{"formula": "MnCoGe2O6", "sg": "C2/c", "xc": "DFT-r2SCAN", "max. atomic spin moment m_s [Bohr magnetons]": 4.560}
{"formula": "TaCr2", "sg": "P6_3/mmc, No. 194", "xc": "DFT-PBEsol", "lowest optical phonon frequency at Γ (imaginary shown as negative) [cm⁻¹]": 86.11}
{"formula": "Nb3Sb", "sg": "Pm-3n, No. 223", "xc": "SevenNet-l3i5 (machine-learned potential)", "average volume per atom [Å^3/atom]": 19, "expt.": "volume = 18.24 Å³/atom (diffraction)"}
{"formula": "In3AlGa2As6", "sg": "P31m", "xc": "DFT-r2SCAN", "average volume per atom [Å^3/atom]": 26}
{"formula": "Cr2PbGeI2", "case": "sheet", "xc": "DFT-PBE", "average nearest-neighbor distance [angstrom]": 2.789, "geometric thickness (center to center of the outermost atoms) [angstrom]": 7.900, "cell parameter a [angstrom]": 4.108, "average nearest-neighbor distance at the 6-coordinate Cr site [angstrom]": 2.838}
{"formula": "CsCdI2Br", "sg": "Pmmm, No. 47", "case": "uniaxially strained by +2.4% along [010], zero transverse strain", "xc": "DFT-PBEsol", "lowest optical phonon frequency at Γ (imaginary shown as negative) [cm⁻¹]": 21.87, "one-third of the trace of the high-frequency dielectric tensor": 4.503}
{"formula": "Fe3Pd4Pt", "sg": "I4/mmm, No. 139", "xc": "DFT (LDA)", "average volume per atom [Å^3/atom]": 13}
{"formula": "ordered Ge0.5Si0.5O2", "sg": "Fmmm, No. 69", "case": "at 6 GPa", "xc": "DFT-PBE", "cell parameter a [angstrom]": 5.436, "lattice parameter b [angstrom]": 12.71, "c-axis length [angstrom]": 13.29, "mass per unit volume [g/cm^3]": 2.383, "average nearest-neighbor distance [angstrom]": 1.644, "shortest O–X distance (X in the first shell) [angstrom]": 1.610}